Calculated properties

As measured, GaS (P63/mmc) has a volume of 21.57 Å³/atom (diffraction).
Q: What does DFT-LDA give for β-GaS [P6₃/mmc, hexagonal]?
A: The volume is 21 Å³/atom.

In the lab, TiO (C2/m) shows a volume of 10.80 Å³/atom (diffraction).
Q: What does DFT-LDA give for α-TiO [C2/m]?
A: The volume is 10 Å³/atom.

As measured, LiTiS2 (P-3m1) has a volume of 16.03 Å³/atom (diffraction).
Task: estimate the DFT (PBEsol) result for 1T-LiTiS₂.
Answer: volume 15 Å³/atom

Q: What does DFT (PBEsol) give for FeNiTlS₂ [I4̄m2, tetragonal] (remark: not the ground state)?
A: The volume is 17 Å³/atom.